Simulation summary

[PET-OMat-S (machine-learned potential)] tetragonal Cu2GaSbSe4 [I-42m]: V/N = 25 Å^3/atom
[HSE06] cubic CaGeF6 [Fm-3m], in the CaTiF6 lattice: mean NN distance = 1.875 angstrom, mean distance between the germanium site and the 6 closest atoms = 1.811 angstrom
[HSE06] Sc2SnAs [R-3m]: lowest zone-center optical phonon frequency (negative if imaginary) = 106.7 cm⁻¹
[PBEsol] monoclinic calcium metavanadate [C2/m]: static k value = 11; vs expt.: static permittivity 10.2 (powder, microwave dielectric measurement)
[optB88-vdW] tetragonal MoIr [P4/mmm] (remark: without LO-TO splitting): highest Γ-point phonon frequency = 161 cm⁻¹
[r2SCAN] LiZrBi [P4/nmm]: enthalpy of formation = -0.4 eV atom⁻¹
[PBEsol+U] monoclinic Li5CuO4 [C2/m]: Hill-averaged shear modulus GH = 43.87 GPa, isotropic Young's modulus in the Voigt–Reuss–Hill (VRH) scheme = 111.7 GPa, Poisson's ratio from the Hill-averaged bulk and shear moduli = 0.273, polycrystalline longitudinal elastic wave velocity vl = 7.078 km s⁻¹, isotropic aggregate VS = 3.954 km s⁻¹
[LDA] monoclinic Hf2ThO3I6 [Cm]: effective mass of electrons = 0.40 m0
[LDA+SOC] tetragonal ordered Ba0.5Sr0.5Au [P4/mmm]: electronic density of states near the Fermi level (within about 0.2 eV) = 0.789 states/eV per atom
[PBEsol] tetragonal Pb5C4Ge [I-4m2], -0.5% isotropic strain within the (001) plane: V/N = 21 Å^3/atom
[HLE16] CsNaTeBr4Cl2 [C2]: computed E_gap = 3.0 eV
[r2SCAN] cubic cadmium telluride, uniaxial [110] strain of +0.8%: V/N = 35 Å^3/atom; vs expt.: unstrained CdTe (F-43m): volume 34.01 Å³/atom (diffraction)
[vdW-DF-cx] hexagonal YCuP [P-62m], in the YRuP lattice: electronic density of states near the Fermi level (within about 0.2 eV) = 0.825 states/eV per atom
[r2SCANh+SOC] Ag8SF6 [R-3], +1.5% biaxial strain in the (10-10) plane: computed lowest direct bandgap = 1.113 eV, strain energy per atom = 0.718 meV/atom, mean in-plane stress (negative in compression) = 0.460 GPa
[PBEsol] orthorhombic Ni2As [Immm]: room-temperature resistivity = 12 micro-ohm cm
[PET-OMat-S (machine-learned potential)] RbGaBr2Cl [P-1]: V/N = 39 Å^3/atom